crystal & symmetry & system & functional & remark & result & observed \\
\hline
rhombohedral Ca$_{4}$La & R-3m & - & r2SCAN meta-GGA & - & lattice parameter a 3.856 Å; c-axis length 48.80 Å & - \\
rutile SnO2 & P42/mnm & - & r2SCAN meta-GGA & - & lattice parameter a 4.766 Å; c-axis length 3.208 Å & a = 4.737, c = 3.186 Å (diffraction) \\
monoclinic TiSi$_{7}$C$_{8}$ & Cm & - & HSE06 hybrid DFT & - & lattice parameter a 21.07 Å; lattice parameter b 3.097 Å; c-axis length 5.379 Å & - \\
W2MoVTe8 & P3m1 & Sb substituting for Te (site 3 of 8), 1 in 24 & r²SCAN+rVV10 & - & lattice parameter a 3.564 Å; c-axis length 28.25 Å; ⟨d⟩ from the doped site to its 3 NNs 2.772 Å; relative change in volume per atom 0.427 % & - \\
rhombohedral CdSe & R3m & - & r2SCAN meta-GGA & - & lattice parameter a 4.340 Å; c-axis length 31.85 Å & - \\
tetragonal Rh$_{4}$CoAl$_{5}$ & P4/mmm & - & r2SCAN meta-GGA & - & lattice parameter a 2.959 Å; c-axis length 14.69 Å; density 7.819 g/cm^3; average nearest-neighbour interatomic distance 2.541 Å; minimum atomic pair distance r$_{min}$ 2.486 Å & - \\
GaAl5N3P3 & P3m1 & Hg substituting for Ga, 1 in 4 & r2SCAN meta-GGA & - & lattice parameter a 3.466 Å; c-axis length 17.33 Å; ⟨d⟩ from the doped site to its 4 NNs 2.431 Å; relative change in volume per atom 0.352 % & - \\
post-perovskite MgSiO$_{3}$ & - & Cd at the Mg position, 1-in-6 replacement & HSE06 hybrid DFT & - & lattice parameter a 2.701 Å; lattice parameter b 9.247 Å; c-axis length 6.689 Å; ⟨d⟩ from the doped site to its 8 NNs 2.284 Å; relative change in volume per atom 3.395 % & - \\
monoclinic CdHg$_{4}$Se$_{3}$Te$_{2}$ & C2 & Cl at the Se position (site 1 of 3), 1-in-9 replacement & r2SCAN meta-GGA & - & lattice parameter a 6.407 Å; lattice parameter b 31.52 Å; c-axis length 4.534 Å; ⟨d⟩ from the doped site to its 4 NNs 2.970 Å; relative change in volume per atom 1.610 % & - \\
tetragonal ScZrRh$_{2}$ & P4/mmm & Ti at the Sc position, 1-in-8 replacement & r2SCAN meta-GGA & - & lattice parameter a 4.628 Å; c-axis length 3.186 Å; ⟨d⟩ from the doped site to its 8 NNs 2.730 Å; relative change in volume per atom -0.591 % & - \\
tetragonal BeZnGe$_{2}$As$_{4}$ & I-42m & Te at the As position, 1-in-16 replacement & r2SCAN meta-GGA & - & lattice parameter a 5.607 Å; c-axis length 10.99 Å; ⟨d⟩ from the doped site to its 4 NNs 2.614 Å; relative change in volume per atom 2.590 % & - \\
orthorhombic V$_{2}$RhPt$_{5}$ & Pbam & Pd at the Pt position (site 1 of 3), 1-in-20 replacement & r2SCAN meta-GGA & doubtful & lattice parameter a 5.494 Å; lattice parameter b 11.00 Å; c-axis length 3.857 Å; ⟨d⟩ from the doped site to its 12 NNs 2.744 Å; relative change in volume per atom -0.069 % & - \\